Calculated properties

1. Hf4ZrS10 in P-3m1, neutral Zr interstitial, 60-atom cell: HSE06+D3(BJ) calculated widest gap near the Fermi level 0.550 eV, calculated gap between filled and empty levels 0.000 eV
2. Sc4InGa3N8 in P3m1, #156, point defect Va_N^{0} (site 8 of 8), 48 atoms per supercell: r2SCAN calculated widest gap near the Fermi level 0.922 eV, calculated gap between filled and empty levels 0.342 eV
3. ScMoO4F in C2/m, #12, point defect F_i^{0}, 28 atoms per supercell: HSE06 calculated widest gap near the Fermi level 3.234 eV, net spin moment of the cell 1 μB, largest spin moment on one atom 0.267 μB
4. Ag2HgO4 in I41/a, neutral Ag vacancy, 28-atom cell: PBEsol calculated widest gap near the Fermi level 0.357 eV, calculated gap between filled and empty levels 0.000 eV
5. K3NaAg2As2 in Pm, #6, point defect Sr_K (next to 4 Ag, 4 As, 4 K and 3 Na), site fraction 1/12: HSE06 calculated widest gap near the Fermi level 1.212 eV, calculated gap between filled and empty levels 0.000 eV
6. Hg2Zn2S3Se in Cm, #8: B1WC calculated widest gap near the Fermi level 1.315 eV, calculated gap between filled and empty levels 1.315 eV
7. YAlN2 in P-4m2: PBEsol+SOC calculated widest gap near the Fermi level 0.768 eV, calculated gap between filled and empty levels 0.768 eV
8. rhombohedral BiFeO3 in R3c, V substituting for Bi, 1 in 8: DD-RSH-CAM (remark: doubtful) calculated widest gap near the Fermi level 3.731 eV
9. Ge in P42/mnm, neutral Ge vacancy (site 1 of 2), 48-atom cell: PBEsol calculated widest gap near the Fermi level 0.372 eV, calculated gap between filled and empty levels 0.000 eV
10. CsAgTeS3 in P21/c, Se substituting for S (site 3 of 3), 1 in 12: r2SCAN calculated widest gap near the Fermi level 2.021 eV, calculated gap between filled and empty levels 2.021 eV; vs lab value: undoped CsAgTeS3 (β-KAgTeS3 type): band gap 2.4 eV
11. Sc2InAl2N5 in Imm2, #44, point defect Sc_Al^{0} (site 1 of 2), 50 atoms per supercell: HSE06 calculated widest gap near the Fermi level 2.473 eV, calculated gap between filled and empty levels 2.473 eV
12. K2InBiBr6 in R3, #146, point defect Zn_In, site fraction 1/4: r2SCAN calculated widest gap near the Fermi level 0.797 eV, calculated gap between filled and empty levels 0.000 eV
13. Al2B6N5P3 in P3m1, #156: HSE12 calculated widest gap near the Fermi level 1.121 eV, calculated gap between filled and empty levels 1.121 eV
14. K2ScTlBr6 in R3, #146: HSE06 calculated widest gap near the Fermi level 4.094 eV, calculated gap between filled and empty levels 4.094 eV
15. Sr2HfPtO6 in C2/m, #12, point defect Va_O^{0} (4-fold site), 30 atoms per supercell: MS0 calculated widest gap near the Fermi level 2.048 eV, calculated gap between filled and empty levels 2.048 eV
16. wolframite-type scandium orthotantalate, point defect Sn_Sc, site fraction 1/4: HSE06 calculated widest gap near the Fermi level 4.203 eV, calculated gap between filled and empty levels 0.000 eV
17. W3MoS7Te in P3m1, #156, point defect Cl_S (site 2 of 7), site fraction 1/28: revPBE0 (remark: doubtful: the moment doesn't fit the electron count, so bands are partly filled on this k-mesh) calculated widest gap near the Fermi level 0.268 eV, calculated gap between filled and empty levels 0.000 eV, net spin moment of the cell 0.500 μB, largest spin moment on one atom 0.224 μB
18. MgZn2WO6 in R3, #146, point defect In_Zn (3-fold site), site fraction 1/8: r2SCAN calculated widest gap near the Fermi level 2.777 eV, calculated gap between filled and empty levels 0.000 eV
19. CaSn4Se5 in Immm, #71: HSE06 calculated widest gap near the Fermi level 0.336 eV, calculated gap between filled and empty levels 0.336 eV
20. MgZn5SSe5 in Pm, #6: HSE06 calculated widest gap near the Fermi level 2.541 eV, calculated gap between filled and empty levels 2.541 eV
21. β-tellurium(VI) oxide: PBEsol (remark: doubtful: two programs disagree under PBEsol) calculated widest gap near the Fermi level 1.430 eV, calculated gap between filled and empty levels 1.430 eV; vs lab value: optical gap 3.1 eV (at an unstated temperature, by diffuse reflectance)
22. chalcopyrite cadmium silicon diarsenide, point defect Ag_Si, site fraction 1/8: OFR2 calculated widest gap near the Fermi level 0.427 eV, calculated gap between filled and empty levels 0.000 eV; vs lab value: undoped CdSiAs2 (I-42d): band gap 1.55 eV
23. Be2SeTe in I-42d, #122, point defect S_Se, site fraction 1/16: DSH calculated widest gap near the Fermi level 3.317 eV, calculated gap between filled and empty levels 3.317 eV
24. GaAl4P2As3 in Cm, #8: HSE06 calculated widest gap near the Fermi level 2.132 eV, calculated gap between filled and empty levels 2.132 eV
25. MgInAlSe4 in I-4, #82, point defect Si_Al, site fraction 1/8: HSE06 calculated widest gap near the Fermi level 2.599 eV, calculated gap between filled and empty levels 0.000 eV
26. RaBiO2I in Cmcm, #63: AM05 calculated widest gap near the Fermi level 2.888 eV, calculated gap between filled and empty levels 2.888 eV
27. Na4RuH6 in R-3c, #167, point defect Re_Ru, site fraction 1/4: HSE06 (remark: doubtful) calculated widest gap near the Fermi level 1.562 eV
28. LaSb5O12 in R-3m, #166, point defect Sc_La, site fraction 1/4: SG4 calculated widest gap near the Fermi level 3.051 eV, calculated gap between filled and empty levels 3.051 eV
29. LiLuNiSn in F-43m, #216, point defect Y_Lu, site fraction 1/8: HSE06 calculated widest gap near the Fermi level 0.508 eV, calculated gap between filled and empty levels 0.508 eV
30. HgZn3Se4 in Pmn2_1, #31, point defect Cd_Zn (site 2 of 2), 16.7% Cd-doped: r2SCAN calculated widest gap near the Fermi level 1.011 eV, calculated gap between filled and empty levels 1.011 eV
31. GaAl5N4P2 in Cm, #8: HSE06 calculated widest gap near the Fermi level 1.188 eV, calculated gap between filled and empty levels 1.188 eV
32. Ga5Al3P2As6 in Pm, #6, point defect Cd_Ga (site 5 of 5), site fraction 1/10: PBEsol calculated widest gap near the Fermi level 0.891 eV, calculated gap between filled and empty levels 0.000 eV